Computed values

NaBa2Cu3S5 (C2/m, No. 12); r2SCAN; formation energy: -1.2 eV/atom
rocksalt VO; HSE06; formation energy: -2.5 eV/atom; vs measured: formation enthalpy -432 kJ/mol (cubic)
Cs4Ge(P2Se6)2 (Pca2_1, No. 29); PBE0 (remark: it relaxed far from the starting structure); formation energy: -0.7 eV/atom
2H-MoSe2 (P6_3/mmc, No. 194); LAK; formation energy: -0.7 eV/atom; vs measured: formation enthalpy -234.4 kJ/mol (298 K, fluorine combustion calorimetry)
orthorhombic YF3; PBE; formation energy: -4.1 eV/atom; vs measured: formation enthalpy -1718 kJ/mol, or -4.452 eV per atom (at 298 K)
CuF (F-43m); HSEsol; formation energy: -1.0 eV/atom
CsSmCdSe3 (Cmcm, No. 63); PBE; formation energy: -1.4 eV/atom
CsLu7S11 (Cmce); r2SCAN; formation energy: -2.3 eV/atom
MgB4 (Pnma); revTPSS; formation energy: -0.1 eV/atom; vs measured: formation enthalpy -105.02 kJ/mol (powder, 298.15 K, equilibrium pressure)
Pd(IO3)2 (Pbca, No. 61); BEEF-vdW; formation energy: -0.3 eV/atom
Mg10Si3O14(OH)4 (Pnn2, No. 34); LAK; formation energy: -2.7 eV/atom; vs measured: Mg10Si3O14(OH)4 (superhydrous B, Pnnm): formation enthalpy -9328 kJ/mol (298 K, drop-solution calorimetry)
IrAs3 (Im-3, No. 204); r2SCAN+rVV10; formation energy: -0.5 eV/atom
hexagonal WC (P-6m2); optB86b-vdW; formation energy: -0.2 eV/atom; vs measured: formation enthalpy -38 kJ/mol (298 K)
tetragonal Heusler Rh2FeSn; OFR2; formation energy: -0.3 eV/atom
Heusler Mn2VAl (Fm-3m); LAK; formation energy: -0.3 eV/atom
C40 CrSi2; r2SCAN; formation energy: -0.2 eV/atom; vs measured: formation enthalpy -80 kJ/mol (298 K)